Calculated properties

We ran hybrid DFT (HSE06) on GdRu2 (P63/mmc) and found that its cell volume per atom is 17.9 A^3/atom.
When strontium digermanide (No. 164) is calculated with MS2, the cell volume per atom is 25.1 A^3/atom. Experiment gives it a volume of 25.11 Å³/atom (diffraction).